DFT results

We ran PBEsol+DMFT on P3 Rh4 Y1 in P4/mmm, no. 123 (on the lattice of CaRh4P3) and found that its maximum dynamically screened moment of a d shell in the paramagnetic state is 0.000 Bohr magnetons, its largest instantaneous d-shell moment m_inst is 1.201 Bohr magnetons and its quasiparticle mass enhancement 1/Z is 1.081.
We ran r2SCAN meta-GGA on Ir1 Rh1 Ta1 Zn1 in I-4m2, no. 119 (-0.75% uniaxial strain along [001]) and found that its average volume per atom is 15 A^3/atom.
We ran DFT (PBEsol) on ZnCd4SSe4 in Imm2 and found that its polycrystalline transverse sound velocity is 1.791 km s⁻¹ and its elastic Debye temperature θ_D is 202.2 K.
When Ba1 Na1 O6 Sc1 W1 in F-43m, no. 216 is calculated with DFT (PBEsol) (remark: without LO-TO splitting), the highest optical phonon frequency at Γ is 871 cm^-1.
We ran PET-OMAD-S (machine-learned potential) on Sr3Si5 in P-62m and found that its E_form is -0.4 eV/atom.
When Hf1 N1 S1 Ti1 in P-3m1, no. 164 is calculated with r2SCAN meta-GGA, the mass per unit volume is 8.489 g/cc, the average distance from each atom to its closest neighbor is 2.286 Å, the lattice constant a is 3.282 Å, the c is 11.43 Å and the N-site bond length averaged over the 6 nearest neighbours is 2.190 Å.
We ran TM on ordered Sc0.5Al0.5N in I4_1/amd, no. 141 (at 12 GPa) and found that its average volume per atom is 10 A^3/atom.
When Cd3 Se2 Te3 Zn2 in Imm2, no. 44 (at 2 GPa) is calculated with MACE-MPA-0 (machine-learned potential), the average volume per atom is 30 A^3/atom.
We ran r2SCAN meta-GGA on La4 O4 S1 Te1 in Cmmm, no. 65 (-0.8% biaxial strain in the (100) plane) and found that its longest center-to-vertex distance in the La coordination polyhedron is 2.369 Å and its strain perpendicular to the (100) plane is 0.476 %.
We ran HSE06 hybrid DFT on Mg2 Pt2 Y1 in I4/mmm, no. 139 and found that its average volume per atom is 20 A^3/atom.
We ran TPSS on vacancy-ordered double perovskite rubidium hexaiodoplatinate(IV) and found that its calculated minimum direct band gap is 0.709 eV. In experiments on it, the optical gap is 1.33 eV (powder).
When WSi2C3 in P63mc is calculated with MS-PBEl, the electronic density of states near the Fermi level (within about 0.4 eV) is 0.286 states/eV per atom.